GGA-PBEsol run on ScAlN2 [P-4m2], -1.6% biaxial strain in the (001) plane finished: V/N = 12.1 Å³/atom
GGA-PBEsol run on cubic perovskite caesium calcium bromide [Pm-3m] finished: V/N = 35.8 Å³/atom
PW91 run on wurtzite ZnO [P63mc] finished: V/N = 12.2 Å³/atom; vs measured: volume 11.80 Å³/atom (diffraction)
SCAN run on Li2AuGa [F-43m] finished: computed Eg = 0.00 eV
HSE06@PBE run on Ca3PCl3 [Pm-3m], -1.5% biaxial strain in the (001) plane finished: computed Eg = 2.77 eV
GGA-PBEsol run on Ni3AgIn2 [P-6m2] finished: computed Eg = 0.00 eV
GGA-PBEsol run on HfNbN [P3m1] finished: intrinsic resistivity at 300 K = 33.6 μΩ cm
GGA-PBEsol run on BAs [F-43m], on the lattice of BP finished: mean nearest-neighbour (NN) spacing = 1.957 Å, mean distance between the arsenic site and the 4 closest atoms = 1.957 Å
GGA-PBEsol run on cubic cadmium(II) sulfide [F-43m], -1.2% biaxial strain in the (001) plane finished: mass density = 4.868 g/cm3, mean nearest-neighbour (NN) spacing = 2.521 Å, min. Cd–1NN distance = 2.521 Å, distance from Cd to its farthest first-shell neighbor = 2.521 Å, perpendicular strain ε⊥ along the (001) normal = 1.761 %; vs measured: unstrained CdS (cubic, F-43m): density 4.82 g/cm³
GGA-PBEsol run on zinc-blende GaP [F-43m], at 1.5 GPa finished: electron effective mass = 0.30 m₀; vs measured: GaP (F-43m): electron mass 0.25 m_e (n-type, cyclotron mass, B along [100], pulsed-field cyclotron resonance)
GGA-PBE run on rock-salt ZrC [Fm-3m] finished: compression modulus = 223 GPa; vs measured: bulk modulus 214.2 GPa (NaCl type (B1), 298 K, sample density 6.118 g/cm3)
GFN1-xTB (tight binding) run on SnSi3 [P3m1], -2% biaxial strain in the (0001) plane finished: E_strain = 8.965 meV atom⁻¹, average in-plane stress (tensile positive) = -3.010 GPa
HSE run on griceite (lithium fluoride) finished: computed Eg = 11.59 eV; vs measured: band gap 13.7 eV (single crystal, direct)
r²SCAN run on L12 YIn3 finished: intrinsic resistivity at 300 K = 13.2 μΩ cm; vs measured: resistivity 8 μΩ cm (single crystal, 295 K, four-wire resistance)
r²SCAN run on RuCoSi2 [P4/mmm] finished: lattice parameter a = 2.878 Å, cell length c = 5.520 Å, mass density = 7.853 g/cm3, mean nearest-neighbour (NN) spacing = 2.433 Å
r²SCAN run on ferroelectric sodium nitrite, +1% biaxial strain in the (010) plane (remark: doubtful) finished: direction-averaged hole mass mh (harmonic mean) = 8.750 m₀